Simulation summary

When Li substituting for Au (site 2 of 3) in AuCuSn2 in P3m1 (16.7% Li) is calculated with DFT (PBE), the unit-cell parameter a is 4.295 Å, the lattice parameter c is 16.00 Å, the average distance from the dopant site to its 8 nearest neighbors is 2.819 Å and the per-atom volume change ΔV/V_0 is -0.911 %. When a Ga dopant on a Cd site (GaCd) (7-fold site) in BaCaCd4Sb4 in P2/m (with 12.5% gallium) is calculated with DFT (PBE), the mean density of states in a window of roughly ±0.4 eV centred on E_F is 0.151 states/eV per atom. When L12 HfRh3 is calculated with DFT (PBE), the mean atomic volume is 15.3 Å^3/atom. In experiments on HfRh3 (Pm-3m), the volume is 14.96 Å³/atom (diffraction). We ran LAK on a neutral interstitial H atom (H_i) in CdZnW2O8 in P2 (24-site supercell, all Δμ = 0 relative to the elemental phases) (remark: doubtful: it includes the strain energy of another functional's geometry) and found that its defect formation enthalpy ΔH_f is 1.01 eV. We ran DFT (PBEsol) on low quartz (silicon(IV) oxide) and found that its unit-cell parameter a is 4.959 Å and its lattice parameter c is 5.452 Å. When it is measured, a = 4.98, c = 5.46 Å (diffraction). We ran r2SCAN meta-GGA on a (001)-oriented α-germanium surface (8.5-Å-thick slab passivated with hydrogen) and found that its conduction band minimum below the vacuum level is 3.33 eV. When a neutral Au antisite on the Ag site (AuAg) in L12-ordered Au3Ag (supercell size: 32 atoms) is calculated with DFT-LDA, the mean density of states in a window of roughly ±0.4 eV centred on E_F is 0.285 states/eV per atom. When a (11-20)-oriented Cd3Zn2S3Se2 surface in R3m (slab thickness = 6.1 Å) is calculated with r2SCAN meta-GGA, the conduction band minimum below the vacuum level is 3.82 eV. When the (10-10) surface of CsCdBr3 in P63/mmc (13.2 Å film) is calculated with r2SCAN meta-GGA, the conduction band minimum below the vacuum level is 2.36 eV. We ran r2SCAN+rVV10 on Al substituting for Zn in ZnTe in F-43m (3.7% Al) and found that its calculated largest E_g near the Fermi energy is 1.757 eV and its calculated highest occupied to lowest unoccupied eigenvalue gap is 0.000 eV. Measurements on undoped ZnTe (F-43m) find a band gap of 2.26 eV (298 K). We ran SevenNet-l3i5 (machine-learned potential) on B3 aluminium antimonide and found that its enthalpy of formation is -0.18 eV per atom. As measured, it has a formation enthalpy of -50.4 kJ/mol (298 K, tabulated standard enthalpy). When ZrSi2 in P21/m is calculated with MACE-MPA-0 (machine-learned potential), the mean atomic volume is 16.7 Å^3/atom. Experimentally, ZrSi2 (Cmcm) has a volume of 16.71 Å³/atom (diffraction). When the (100) surface of Ca3H2I4 in I4/mmm (13.4 Å film) is calculated with r2SCAN meta-GGA, the surface energy σ is 0.17 J m-2. We ran DFT (PBEsol) on InAu2Bi in P-6m2 and found that its mean density of states in a window of roughly ±0.4 eV centred on E_F is 0.363 states/eV per atom, its isotropic shear modulus μ (Hill approximation) is 17.88 GPa, its isotropic Young's modulus in the Voigt–Reuss–Hill (VRH) scheme is 50.26 GPa, its elastic constant C11 is 102.7 GPa, its elastic constant C12 is 85.83 GPa and its elastic constant C13 is 67.71 GPa. When InGaAlAs3 in Imm2 is calculated with r2SCAN meta-GGA, the mean atomic volume is 24.6 Å^3/atom. When Sr6SnPbO2 in Fm-3m is calculated with DFT (PBE), the frequency of the highest optical mode at Γ in the computed cell is 304.2 cm^-1 and the enthalpy of mixing ΔH_mix from the Pm-3m end members Sr3PbO and Sr3SnO is 0.359 meV atom⁻¹. We ran MACE-MPA-0 (machine-learned potential) on Ag10P2S8ICl3 in Cm and found that its mean atomic volume is 23.1 Å^3/atom. We ran MS2 on CsKRb2I2Br2 in I-4m2 and found that its effective mass of electrons is 0.41 m_e. When Hf4Zr2C5N in Pm is calculated with PET-OMat-S (machine-learned potential), the isotropic shear modulus μ (Hill approximation) is 170.1 GPa, the isotropic Young's modulus in the Voigt–Reuss–Hill (VRH) scheme is 410.3 GPa, the frequency of the highest optical mode at Γ in the computed cell is 648.3 cm^-1, the enthalpy of mixing ΔH_mix from the P2/m end members Hf2ZrN3 and Hf2ZrC3 is -43.48 meV atom⁻¹, the Voigt-Reuss-Hill Poisson ratio ν_VRH is 0.206 and the longitudinal wave velocity of the polycrystalline aggregate is 6.559 km/s. We ran DFT-LDA on a (10-10)-oriented Ta5NbN6 surface in P-62m (slab thickness = 4.5 Å) and found that its work function is 4.57 eV. When the neutral Si vacancy (VSi) (next to 6 Ni, 1 Pd and 2 Ru) in Ru4PdNi3Si4 in Pm (24-site supercell, all Δμ = 0 relative to the elemental phases) is calculated with SevenNet-0 (machine-learned potential), the defect formation enthalpy ΔH_f is 2.85 eV. We ran DFT (PBE) on a (010)-oriented IrNiSi2 surface in Pmc2_1 (slab thickness = 12.0 Å) and found that its work function is 4.66 eV. We ran DFT (PBEsol) on a Zr dopant on a Hf site (ZrHf) (site 1 of 3) in Hf3TiC2N2 in R3m (with 8.33% zirconium) and found that its unit-cell parameter a is 3.181 Å, its lattice parameter c is 30.96 Å, its average distance from the dopant site to its 6 nearest neighbors is 2.276 Å and its per-atom volume change ΔV/V_0 is 0.260 %. We ran PET-OMat-S (machine-learned potential) on a (100)-oriented Sc2Ni2Sn surface in P4/mbm (slab thickness = 7.1 Å) and found that its surface energy σ is 1.33 J m-2. When monoclinic CoGe in C2/m is calculated with DFT (PBE) (remark: doubtful: it includes the strain energy of another functional's geometry), the enthalpy of formation is -0.12 eV per atom. We ran DFT (PBE) on a (11-20)-oriented TiCuAl surface in P3m1 (slab thickness = 5.6 Å) and found that its ⟨d_NN⟩ is 2.576 Å, its distance between the top and bottom atomic planes of the slab is 4.202 Å and its separation of the closest pair of atoms is 2.525 Å. We ran GLLB-SC on Cd3ZnTeSSe2 in Cm and found that its m_h* (harmonic average over directions) is 0.277 m_e. We ran DFT-LDA on the (11-20) surface of Al2CO in P-6m2 (3.4 Å film) and found that its conduction band minimum below the vacuum level is 3.55 eV. We ran DFT (PBE) on a (001)-oriented B31 nickel monosilicide surface (slab thickness = 8.4 Å) and found that its mean density of states in a window of roughly ±0.2 eV centred on E_F is 0.471 states/eV per atom. When MgCdHgTe3 in Imm2 is calculated with r2SCAN meta-GGA, the enthalpy of formation is -0.60 eV per atom. We ran PET-OMat-S (machine-learned potential) on Ge2BiSbS5 in Cm and found that its enthalpy of formation is -0.23 eV per atom. We ran RPBE on T2-Mo5B2Si and found that its mean density of states in a window of roughly ±0.4 eV centred on E_F is 0.612 states/eV per atom.